Ca2Ir4ZnGe3 (P-4m2) by DFT-HSE06 => volume 17.8 Å3/atom
Bi2GaPb (Fm-3m, #225) by AM05 => volume 27.6 Å3/atom
CsK2Au3Sb2 (R-3m) by DFT-PBEsol => volume 30.8 Å3/atom
As2Se3 (C2/m, #12), uniaxial strain ε = +1% along [010] by PET-OMAD-S+D3(BJ) (machine-learned potential) => volume 21.3 Å3/atom [expt.: unstrained As2Se3 (C2/m): volume 23.13 Å³/atom (diffraction)]
Hf3Ni4 (I4/mmm, #139) by BEEF-vdW => volume 15.5 Å3/atom
BO2SeY (Cmc21, #36), uniaxial strain ε = +2.4% along [010] by DFT-r2SCAN => volume 19.7 Å3/atom
As2AuCs3K2 (R-3m, #166) by DFT-r2SCAN => volume 36.6 Å3/atom
Nb2O5 (P-1, #2), at 16 GPa by HSE06+D3 => volume 10.2 Å3/atom [expt.: Nb2O5 (C2/c) at ambient pressure: volume 11.91 Å³/atom (diffraction)]
ordered Cd0.375Zn0.625S0.5Se0.5 (P3m1, #156), at 6 GPa by DFT-PBEsol => volume 21.0 Å3/atom
ordered CuSn0.5Si0.5P2 (I-4, #82) by PET-OMAD-S (machine-learned potential) => volume 19.0 Å3/atom
87R-SiC (R3m), +1.5% uniaxial strain along [1-100] by MACE-MPA-0 (machine-learned potential) => volume 10.7 Å3/atom [expt.: unstrained SiC (R3m): volume 10.35 Å³/atom (diffraction)]
Ca3GeO (Imma, #74), uniaxial strain ε = +1% along [100] by PET-OMat-S+D3(BJ) (machine-learned potential) => volume 20.6 Å3/atom [expt.: unstrained Ca3GeO (Pm-3m): volume 21.14 Å³/atom (diffraction)]
AlSbSe (P21/m, #11) by DFT (LDA) => volume 27.3 Å3/atom
GaBP2 (R3m) by PET-OMat-S (machine-learned potential) => volume 16.0 Å3/atom
C7H3AtN4 (P21, #4), at 1.5 GPa by r2SCAN+D3(BJ) => volume 12.2 Å3/atom
ZrTa2SiC4 (P3m1) by DFT-PBEsol => volume 13.4 Å3/atom